DFT results

CSi$_2$Ti$_2$V$_2$ in Cm, under 3 GPa | MS1 | electronic density of states near the Fermi level (within about 0.2 eV): 0.589 states/eV per atom
CdHg$_3$Se$_5$Zn in Imm2 | DFT-PBEsol | formation energy per atom: -0.35 eV/atom
Co$_4$InPt$_5$ in P4/mmm | LDA (VWN) | electronic density of states near the Fermi level (within about 0.2 eV): 1.139 states/eV per atom | spin polarisation near the Fermi level: -61.07 % | largest single-site spin moment (m$_{max}$): 1.854 μ_B
H$_4$SrTi in R$\bar{3}$m, under 2 GPa | DFT-PBEsol (remark: without LO-TO splitting) | highest optical phonon frequency at Γ: 1570 cm-1
ordered Sn$_{0.5}$Si$_{0.5}$O$_2$ in Cc, under +4.5% shear between [001] and [010] | HSE03 | theoretical E$_g$ (direct): 4.776 eV
Br$_2$CrFGa in P4/mmm, ↑↓↑↓ spin stacking of (100) planes | DFT-HSE06 (remark: doubtful: it includes the strain energy of another functional's geometry) | total energy with respect to the ferromagnetically initialized calculation: -16.64 meV per Cr atom
AlB4N5 in I-4 | DFT-PBEsol | elastic stiffness constant C$_{13}$: 198.8 GPa | elastic stiffness constant C$_{33}$: 615.7 GPa | elastic stiffness constant C$_{44}$: 328.9 GPa | isotropic Poisson ratio (VRH): 0.182 | hardness (Vickers, empirical estimate): 40.56 GPa | v$_L$ (polycrystal): 14.08 km/s
VP4 in C2/c, +1.5% biaxial strain in the (100) plane | PET-MAD-S 1.6 (machine-learned potential) | strain-induced change in total energy: 4.563 meV atom⁻¹ | average in-plane stress (σ$_{xx}$ + σ$_{yy}$)/2 (tensile > 0): 3.064 GPa
IrNi$_3$Pt$_4$ in I4/mmm | WC | electronic density of states near the Fermi level (within about 0.2 eV): 1.625 states/eV per atom | spin polarisation near the Fermi level: -33.27 % | largest single-site spin moment (m$_{max}$): 0.529 μ_B
HfS$_2$Se$_2$Sn in P$\bar{3}$m1 | rev-vdW-DF2 | average volume per atom: 23.8 A^3/atom
Bi$_2$FeO$_6$Sr in R3, +2% [0001] uniaxial strain | DFT-r2SCAN | cell parameter a: 5.745 Å | unit-cell parameter c: 15.51 Å | density: 7.385 g/cc | mean NN distance: 2.145 Å | shortest Bi–X distance (X in the first shell): 2.210 Å | longest Bi bond length in the first coordination shell: 2.404 Å
Cu$_7$Rh$_2$ in Fmmm | DFT-PBEsol | formation energy per atom: 0.04 eV/atom
F$_2$H$_4$NiO$_2$ in C2/m | rev-vdW-DF2 | formation energy per atom: -1.30 eV/atom
FeNi$_4$Pd$_4$PtTi$_2$ in P1 | PET-OMat-S (machine-learned potential) | average volume per atom: 13.6 A^3/atom
C$_{10}$H$_{16}$N$_2$O$_2$ in P$\bar{1}$, under 1 GPa | HSE06+D3 | cell parameter a: 5.390 Å | unit cell dimension b: 6.634 Å | unit-cell parameter c: 7.000 Å | density: 1.426 g/cc | mean NN distance: 1.087 Å; vs experiment: C10H16N2O2 (P-1): a = 5.706, b = 6.76, c = 7.077 Å (single crystal, 150 K, single-crystal X-ray diffraction, on the paper's own axes)
C$_{14}$H$_{12}$N$_2$S$_4$ in P$\bar{1}$ | rVV10 | softest optical mode frequency at q = 0 (negative if unstable): 57.79 cm-1
MgPd$_4$Sb$_3$Sr$_2$ in P$\bar{4}$m2 | v2-sregTM | electronic density of states near the Fermi level (within about 0.2 eV): 0.414 states/eV per atom
WNbSeTe3 in P3m1, +0.75% shear strain between [1-100] and [11-20] | DFT (LDA) | electronic density of states near the Fermi level (within about 0.4 eV): 0.495 states/eV per atom
CPbV$_3$ in Cmcm, under 4 GPa | LAK | electronic density of states near the Fermi level (within about 0.2 eV): 0.568 states/eV per atom
BaPbIn4O8 in Pm | HSE06+BSE | RI at 589 nm (incl. excitons): 2.253
F$_6$GaRu in R$\bar{3}$ | SevenNet-l3i5 (machine-learned potential) (remark: without LO-TO splitting) | highest optical phonon frequency at Γ: 542 cm-1
Co$_3$Ge$_3$PdSi in Cm, (100)-plane biaxial strain: -2.4% | DFT-PBEsol | average volume per atom: 13.0 A^3/atom
Se$_4$WZn in C2/c | rev-vdW-DF2 | average volume per atom: 25.3 A^3/atom
CoH$_6$Rb$_3$ in Fm$\bar{3}$m, under 3 GPa | DFT (LDA) | theoretical E$_g$: 1.86 eV